First-principles data

tetragonal dimolybdenum nitride, +3% biaxial strain in the (001) plane
functional: PBEsol
lattice parameter along the a axis: 4.342 Å
c-axis lattice parameter: 7.717 Å
D_calc: 9.400 g/cm³
⟨dNN⟩: 2.049 Å
shortest center-to-vertex distance in the N coordination polyhedron: 2.049 Å
d_max from N to its first coordination shell: 2.174 Å
experiment: unstrained Mo2N (tetragonal, I41/amd): a = 4.21, c = 8.06 Å; unstrained Mo2N (β, tetragonal, I41/amd): density 9.3 g/cm³

β-lithium nitride, +1.5% biaxial strain in the (10-10) plane
functional: LDA
c-axis lattice parameter: 6.252 Å
D_calc: 1.772 g/cm³
⟨dNN⟩: 2.020 Å
shortest center-to-vertex distance in the Li coordination polyhedron: 1.989 Å
d_max from Li to its first coordination shell: 2.298 Å
strain perpendicular to the (101̄0) plane: -0.682 %
experiment: unstrained Li3N (P63/mmc): a = 3.552, c = 6.31 Å (experimental value quoted from Beister et al. 1988); unstrained Li3N (hexagonal, P6/mmm): density 1.27 g/cm³ (298 K)

calcium nitride bromide (space group R3̄m), +2.25% biaxial strain in the (0001) plane, other dimensions held
functional: LDA
strain energy per atom: 10.17 meV/atom
average in-plane normal stress (+ tensile, − compressive): 3.586 GPa

CdZn2SSe2 (space group Cm), +1% uniaxial strain along [100]
functional: PBEsol
V/N: 23.5 A^3/atom

BaMnGa₄O₈ (space group Imm2)
functional: PBE+U
lattice parameter along the a axis: 8.154 Å
b-axis length: 9.180 Å
c-axis lattice parameter: 5.162 Å

W₂Mo₂GeSi₇ (space group P4mm)
functional: PBEsol
remark: doubtful: it includes the strain energy of another functional's geometry
formation energy from the elements: -0.47 eV/atom

Hf2Ti3N5 (space group C2/m), +2% biaxial strain in the (001) plane
functional: PET-MAD-S 1.6 (machine-learned potential)
V/N: 10.8 A^3/atom

HfTa₂NbC₄ (space group I4/mmm), +0.75% biaxial strain in the (110) plane
functional: PBEsol
lattice parameter along the a axis: 4.487 Å
c-axis lattice parameter: 9.022 Å
D_calc: 12.46 g/cm³
⟨dNN⟩: 2.243 Å
shortest center-to-vertex distance in the C coordination polyhedron: 2.243 Å
d_max from C to its first coordination shell: 2.257 Å

InGaPSb (space group P3m1), +1.2% biaxial strain in the (0001) plane
functional: PET-OMat-S (machine-learned potential)
remark: without LO-TO splitting
highest Γ-point phonon frequency: 305 1/cm

PdNiGeSi (space group Pm)
functional: WC
V/N: 14.0 A^3/atom

Li₄SrS₂Br₂ (space group P4/mmm)
functional: SevenNet-0+D3(BJ) (machine-learned potential)
remark: without LO-TO splitting
highest Γ-point phonon frequency: 454 1/cm

Fe2CoNi (space group P4/mmm), +1% biaxial strain in the (001) plane, other dimensions held
functional: PW91
total magnetic moment per atom: 1.91 μ_B/atom

PtPdIn₂ (space group C2/m)
functional: PET-OMAD-S (machine-learned potential)
GH: 26.82 GPa
aggregate Young's modulus Y (VRH): 75.19 GPa
Poisson's ratio νH in the Hill approximation: 0.402
longitudinal sound speed in the polycrystalline material: 3.629 km s⁻¹
transverse sound velocity vt of the polycrystalline aggregate: 1.470 km s⁻¹
elastic Debye temperature θD: 189.9 K

Mg₂Zn₃STe₄ (space group Cm)
functional: HSE06@PBE
calculated minimum direct band gap: 2.314 eV

MgHgZnS₃ (space group P3m1), -0.8% biaxial strain in the (0001) plane
functional: MACE-MPA-0 (machine-learned potential)
V/N: 23.3 A^3/atom

LiScF4 (space group R-3m)
functional: PBE
elastic stiffness constant C33: 81.12 GPa
elastic stiffness constant C44: 40.09 GPa

ScAu2 (space group I4/mmm)
functional: PW91
lowest zone-centre optic mode frequency (negative when imaginary): 102.9 1/cm

Nb₄CN₂ (space group I4/mmm), -1.5% biaxial strain in the (001) plane
functional: PBE
V/N: 11.9 A^3/atom

Ta3NbSi4 (space group Pmmm)
functional: PET-OMat-S (machine-learned potential)
formation energy from the elements: -0.09 eV/atom

ordered Ta₀.₅Nb₀.₅N (space group P3m1)
functional: PET-OMat-S (machine-learned potential)
remark: without LO-TO splitting
highest Γ-point phonon frequency: 662 1/cm

Pb₃HgO₄ (space group P4/mmm)
functional: rVV10
D_calc: 10.39 g/cm³
⟨dNN⟩: 2.439 Å
lattice parameter along the a axis: 3.709 Å
c-axis lattice parameter: 10.30 Å

PbBi2Se4, sheet
functional: r2SCAN
E_vac − E_CBM: 4.99 eV

ordered InTe₀.₅Se₀.₅, 2D form, +2% uniaxial strain in its plane, at right angles to a shortest lattice vector, other dimensions held
functional: LDA
strain energy per atom: 2.215 meV/atom
uniaxial stress (tension positive): 1.018 N/m

orthorhombic tridymite (silicon dioxide) (space group C222₁), +3% uniaxial strain along [010]
functional: revPBE+D3(BJ)
V/N: 13.3 A^3/atom
experiment: unstrained SiO2 (C2221): volume 15.08 Å³/atom (diffraction)